At the GW (G0W0@r2SCAN) level, Ga8As7Sb (I-42m) shows a calculated min. direct gap of 1.328 eV.

At the non-SCC DFTB (tight binding) level, coesite (SiO2) (C2/c) (+0.8% biaxial strain in the (010) plane) shows a volume per atom of 11.1 Å³/atom. When unstrained SiO2 (C2/c) is measured, the volume is 11.39 Å³/atom (diffraction).

At the r²SCAN level, Pb2SnSTe2 (#139) shows a volume per atom of 31.8 Å³/atom.

According to HSE, AgIn5 (#123) (remark: doubtful: it includes the strain energy of another functional's geometry) has a ΔHf of 0.01 eV/atom.

At the r²SCAN level, Au3Mg (I4/mmm) (+2% uniaxial strain along [001]) shows a strain averaged over the two transverse directions of -0.866 %.

At the MACE-MPA-0 (machine-learned potential) level, In3GaN2Sb2 (Pm) shows a ΔHf of 0.04 eV/atom.

According to GGA-PBEsol, Au2CuSn (#225) (at 4 GPa) has a lowest optical-branch frequency at the BZ center (negative for an imaginary mode) of 87.92 cm-1.

At the PBEsol0 level, Be8CoIrAl2 (#115) (remark: doubtful: the k-points may have missed a band edge, or a crossing of bands) shows a calculated VBM–CBM gap of 1.37 eV.

At the HSE level, RhMnNi2Se8 (#12) (at 2 GPa) (remark: not the ground state) shows a net magnetization of 0.25 μ_B/atom.

According to r²SCAN, FeAu (#166) (no spin) has a calculated VBM–CBM gap of 0.00 eV.

According to GGA-PBEsol, RbLiAg2Se2 (#12) (remark: without LO-TO splitting) has a highest phonon wavenumber at q = 0 (without LO–TO splitting) of 500 cm-1.

According to TASK, RbLi2BrCl2 (Immm) (+1.6% uniaxial strain along [010]) has an electron effective mass m* of 0.46 m_e.

At the DFT-LDA level, ScFeO3 (#167) shows a DOS within ~0.2 eV of EF of 0.554 states/eV per atom, a DOS spin polarization near EF of -98.05 % and a maximum local spin moment of 0.867 μB. Measurements on ScFeO3 (R3c) find an ordered moment of 3.71 μB (for Fe, roughly, at 5 K).

According to GGA-PBEsol, Zr3Ir (#223) has a DOS within ~0.2 eV of EF of 1.239 states/eV per atom.

According to r²SCAN, WC (P4/nmm) (+2.25% biaxial strain in the (100) plane, other dimensions held) has a DOS within ~0.2 eV of EF of 0.478 states/eV per atom, a mean Fermi speed of 7.285 10⁵ m/s, a strain energy of 24.67 meV per atom and an avg. in-plane stress (+ = tension) of 16.14 GPa.

At the PET-MAD-S 1.6 (machine-learned potential) level, Y5InN6 (#10) (remark: without LO-TO splitting) shows a highest phonon wavenumber at q = 0 (without LO–TO splitting) of 575 cm-1.

According to WC, Rb2BaCd2Se4 (#12) (remark: doubtful: it includes the strain energy of another functional's geometry) has a ΔHf of -1.13 eV/atom.

According to r²SCAN, Zr4CdC3 (#194) has a ΔHf of -0.89 eV/atom.

At the SevenNet-l3i5 (machine-learned potential) level, HfZr2Pt4As4 (#6) shows a ΔHf of -0.85 eV/atom.

At the r²SCAN level, MnFe2PdCo2 (P4mm) shows a volume per atom of 12.5 Å³/atom.

At the r²SCAN level, Ti2CoNiSi2 (#160) (+1% biaxial strain in the (0001) plane) shows a strain perpendicular to the (0001) plane of -1.123 %.

According to PET-MAD-S 1.6 (machine-learned potential), OsGa2 (#70) has a volume per atom of 14.1 Å³/atom.

At the r²SCAN level, TiAlB4 (#191) (-3% biaxial strain in the (11-20) plane) shows a DOS within ~0.4 eV of EF of 0.178 states/eV per atom, a strain energy of 29.96 meV per atom and an avg. in-plane stress (+ = tension) of -19.77 GPa.

According to PET-MAD-S 1.6 (machine-learned potential), TiTa3C2 (#12) has a volume per atom of 13.6 Å³/atom.